Simulation summary

δ-AuSn [P6₃/mmc] | r2SCAN | atomic volume 23.0 Å³/atom [lab value: volume = 22.35 Å³/atom (diffraction)]
CrCTe [Pmn21], -1% biaxial strain in the (010) plane | PBE | lattice parameter along the a axis 3.359 Å | lattice constant b 4.756 Å | unit cell dimension c 5.731 Å | mass per unit volume 6.950 g cm⁻³ | average nearest-neighbor distance 2.076 Å | shortest bond length from C to its first coordination sphere 2.028 Å
orthorhombic Ba1 O6 Sn1 Ti2 [Imm2] | SevenNet-l3i5+D3(BJ) (machine-learned potential) | lowest zone-center optical phonon frequency (negative if imaginary) 49.14 cm-1
monoclinic ordered Sn₀.₅Ge₀.₅Si₂N₄ [Pm] | PBE | shortest bond length from Sn to its first coordination sphere 1.956 Å | largest Sn–ligand distance in the first coordination shell 2.037 Å
tetragonal Nb1 O4 Y1 [P4/nbm] | HSE06@PBE | calculated band gap 5.64 eV [lab value: Nb1 O4 Y1 (C2/c): band gap = 4.1 eV]
CoNiPbS4 [Cm] | PBEsol | formation enthalpy -0.27 eV per atom
cubic Al [Fm-3m] | r2SCAN | compression modulus 93 GPa [lab value: bulk modulus = 70 GPa]
Cd3ZnS4 [P-43m] | PBE (remark: without LO-TO splitting) | highest phonon wavenumber at q = 0 (without LO–TO splitting) 283 cm-1
tetragonal Mn3 Ni8 Pt1 [P4/mmm] | PET-OMat-S (machine-learned potential) | formation enthalpy -0.16 eV per atom
cubic In1 Sn1 [Fd-3m] | MACE-MPA-0 (machine-learned potential) | energy relative to the C2/m ordering 0.924 meV atom⁻¹
LiRhAl2 [Fm-3m] | PBE | C44 101.3 GPa | VRH Poisson's ratio 0.286 | longitudinal sound velocity vl (polycrystalline) 6.344 km s⁻¹ | aggregate shear-wave velocity VS 3.472 km s⁻¹ | Debye temperature (elastic) 479.8 K
AuVF6 [P42/mcm] | r2SCAN | net magnetization 0.00 Bohr magnetons per atom
PtGe [F-43m] | r2SCAN | atomic volume 21.5 Å³/atom [lab value: PtGe (Pnma): volume = 16.14 Å³/atom (diffraction)]
trigonal ordered MoS₀.₅SeTe₀.₅ [P3m1], biaxial ε∥ = +1.5%, (0001) plane | MACE-MPA-0+D3(BJ) (machine-learned potential) (remark: without LO-TO splitting) | highest phonon wavenumber at q = 0 (without LO–TO splitting) 381 cm-1
Pb3ZrTi2O9 [Pmm2], +1% biaxial strain in the (001) plane | SevenNet-l3i5 (machine-learned potential) | strain-induced change in total energy 0.779 meV atom⁻¹ | mean in-plane normal stress in the tension-positive convention 0.868 GPa
NaV3O8 [P21/m] | PBE+U | net magnetization 0.00 Bohr magnetons per atom